Simulation summary

| crystal | symmetry | method | remark | result | experiment |
|---|---|---|---|---|---|
| Ga₂Ba | Fd3̄m | PBEsol+D3(BJ) | - | formation energy -0.50 eV atom⁻¹ | - |
| Au₂CuV | I4̄m2 | vdW-DF-cx | not the ground state | total magnetic moment per atom 0.58 μ_B/atom | - |
| LiF | P63/mmc | PET-OMat-S+D3(BJ) (machine-learned potential) | - | cell volume per atom 9.4 A^3/atom | LiF (Fm-3m): volume 8.17 Å³/atom (diffraction) |
| Sn₂CsF₅ | I4/mmm | r2SCAN+rVV10+SOC | - | formation energy -2.58 eV atom⁻¹ | - |
| SnPb₃S₂Se₂ | Cmmm | DFT-HSE06 | - | formation energy -0.52 eV atom⁻¹ | - |
| GeSSe | P3̄m1 | rVV10 | without LO-TO splitting | highest Γ-point phonon frequency 333 cm⁻¹ | - |
| Ti₃Ge | Pm3̄n | PET-OMAD-S (machine-learned potential) | - | polycrystalline shear modulus in the Voigt-Reuss-Hill approximation 52.53 GPa; Young's modulus E in the Hill approximation 137.1 GPa; elastic stiffness coefficient c11 205.7 GPa; elastic stiffness coefficient c12 73.00 GPa; elastic stiffness coefficient c44 44.90 GPa; ν_VRH 0.305 | - |
| ZrBa₆S₈ | Fm3̄m | optB88-vdW | - | cell volume per atom 33.6 A^3/atom | - |